DFT results

PBE0 run on tetragonal NaHS (I4/m), under biaxial strain of +1.2% in the (001) plane finished: theoretical band gap = 4.63 eV
HSE run on monoclinic Y6NiPdAg4 (C2/m) finished: theoretical band gap = 0.00 eV
GGA-PBEsol run on monoclinic BiSbIn2S6 (Pm) finished: theoretical band gap = 0.89 eV
MVS run on tetragonal Ca3STe2 (I4/mmm), in the unit cell of Sr3STe2 finished: theoretical band gap = 2.75 eV
HSE run on trigonal CsGeSbI6 (P312), at 4 gigapascals finished: theoretical band gap = 2.60 eV
SG4 run on tetragonal WPt2Cu (P4/mmm) finished: theoretical band gap = 0.00 eV
LAK run on orthorhombic PbS2 (Pbcn) finished: theoretical band gap = 0.76 eV
HSE run on tetragonal Ba4ZnO5 (I4) finished: theoretical band gap = 3.78 eV
r²SCAN run on cubic NiSiP (F-43m), in the unit cell of NiAlP finished: theoretical band gap = 0.00 eV
HSE run on trigonal LaZrCo2Sn2 (P-3m1), in the unit cell of LaZrCo2Ge2 finished: theoretical band gap = 0.00 eV
r²SCAN run on tetragonal RuAuSn4 (P4/mmm) finished: theoretical band gap = 0.00 eV
r²SCAN run on orthorhombic Zr2As2TeSe (Imm2) finished: theoretical band gap = 0.00 eV
HSE run on orthorhombic B4P3N (Imm2), under biaxial strain of +1% in the (010) plane finished: theoretical band gap = 0.88 eV
HSE run on hexagonal Ge3As4 (P63/m) finished: theoretical band gap = 0.00 eV
HSE run on orthorhombic OsTeSe (Pmn21) finished: theoretical band gap = 1.29 eV
HSE run on tetragonal YAgS2 (P-421m), in the unit cell of YAgSe2 finished: theoretical band gap = 2.23 eV
PBEsol+D3 run on tetragonal SrMgSb (I4/mmm), at 8 gigapascals finished: theoretical band gap = 0.00 eV
r²SCAN run on cubic Sc2Rh6B (Fm-3m), in the unit cell of Ti2Rh6B finished: theoretical band gap = 0.00 eV
HSE run on tetragonal La2Ni4ZnGe3 (P-4m2) finished: theoretical band gap = 0.00 eV
M08-HX run on cubic NaAg3ZrSe4 (P-43m), under biaxial strain of +1% in the (111) plane finished: theoretical band gap = 4.32 eV
r²SCAN run on tetragonal CuAu2In (P4/mmm), in the unit cell of PdAu2In finished: theoretical band gap = 0.00 eV
DFT-LDA run on rhombohedral Ba2AuAs (R-3m), in the unit cell of Ba2AuP finished: theoretical band gap = 0.44 eV
HSE run on monoclinic BaSnS3 (C2/m) finished: theoretical band gap = 1.63 eV
GGA-PBEsol run on orthorhombic Ca3SiO (Imma), under biaxial strain of -2% in the (001) plane finished: theoretical band gap = 0.00 eV; vs observed: unstrained Ca3SiO (Imma): band gap 0.87 eV (powder, diffuse reflectance)
DFT-LDA run on tetragonal AgCd2InS4 (I-42m), under biaxial strain of -1.5% in the (001) plane finished: theoretical band gap = 0.49 eV
HSE06+D3(BJ) run on monoclinic Y2H2SeS3 (Pm) finished: theoretical band gap = 2.78 eV
HSE run on monoclinic Tl4AgBr3I2 (C2/m) finished: theoretical band gap = 2.88 eV
r²SCAN run on monoclinic WAs2 (C2/m), under biaxial strain of +0.5% in the (001) plane finished: theoretical band gap = 0.00 eV
PBEsol+DMFT run on cubic Cs2NaRhF6 (Fm-3m) finished: theoretical band gap = 3.50 eV
HSE run on triclinic MgCdSi2Sb3P (P1) finished: theoretical band gap = 1.34 eV
DD-PBE0 run on trigonal RbCdBiI6 (P312), at 3 gigapascals finished: theoretical band gap = 3.81 eV
DD-RSH-CAM run on tetragonal YLuPAsO8 (I-4m2) finished: theoretical band gap = 8.67 eV